Computed values

Q: What does DFT-PBEsol give for niobium(V) oxide (Nb2O5) (space group #59)?
A: The formation enthalpy is -2.73 eV atom⁻¹.
As measured, Nb2O5 (phase not stated) has a formation enthalpy of -1903.3 kJ/mol, or -2.8181 eV/atom.

Task: estimate the DFT-PBE result for vanadium aluminum carbide MAX phase.
Answer: average DOS within approximately ±0.2 eV of the Fermi level 0.548 states/eV per atom

Task: estimate the DFT (LDA) result for neutral Ga on the B site in B1 Ga1 S2 (space group #187) (vs. pure elements, 32 atoms/cell) (remark: doubtful: it includes the strain energy of another functional's geometry).
Answer: defect formation energy -0.58 eV

Q: What does MACE-MPA-0 (machine-learned potential) give for the (11-20) face of Be3 Cd1 S2 Te2 (space group #160) (film thickness 5.9 Å)?
A: The γ_surf is 0.28 J/m².

Task: estimate the DFT-r2SCAN result for a neutral Sb-on-Al antisite (next to 1 As and 3 Sb) in Al3AsSb2 (space group Cm) (30-atom cell, from the pure elements) (remark: doubtful: it includes the strain energy of another functional's geometry).
Answer: defect formation energy 2.29 eV

Task: estimate the PET-OMAD-S (machine-learned potential) result for Ge6 Nb1 Ta2 (space group #21).
Answer: formation enthalpy -0.37 eV atom⁻¹

Task: estimate the DFT-r2SCAN result for a (0001) film of Al2O3 (about 13 Å thick).
Answer: CBM depth below vacuum 1.23 eV

Q: What does PBEsol+D3(BJ) give for a (0001)-oriented film of elemental silver (Ag) (~7 Å thick, outermost Ag replaced by Au) (remark: doubtful)?
A: The electron work function is 5.15 eV.

Q: What does PW91 give for the neutral Se vacancy in Mg1 Pb1 Se1 Te1 (space group #160) (vs. pure elements, 28 atoms/cell)?
A: The defect formation energy is 2.58 eV.

Task: estimate the DFT-PBEsol result for an Ag-on-Pt substitution in Hg2 Pt1 (space group #123) (1/8 substitution).
Answer: average DOS within approximately ±0.4 eV of the Fermi level 0.315 states/eV per atom

Q: What does SevenNet-0 (machine-learned potential) give for Hf3 O8 W1 (space group #1)?
A: The bulk modulus K is 155 GPa.

Task: estimate the DFT-r2SCAN result for the (0001) face of beta-tin(IV) nitride (film thickness 6.9 Å).
Answer: ionization energy 6.06 eV
As measured, Sn3N4 (Fd-3m) has an ionisation energy of 5.9 eV (film).